{"formula": "Na3BiO4", "sg": "P2/c", "case": "against: water", "expt.": "band gap 2.61 eV (monoclinic, powder)", "xc": "G0W0 from r²SCAN", "calculated fundamental band gap from G₀W₀ [eV]": 3.29}
{"formula": "Ni16Pt15AuGe7Si24B", "sg": "P1", "xc": "r2SCAN", "shear modulus G [GPa]": 75, "tensile modulus [GPa]": 197}
{"formula": "PbCu4Co6Mn2O16", "sg": "C2/m", "xc": "r²SCAN+U", "shear modulus G [GPa]": 56, "tensile modulus [GPa]": 147}
{"formula": "CaAs2O6", "sg": "P-31m", "xc": "r²SCAN+rVV10", "calculated band gap Eg [eV]": 4.51}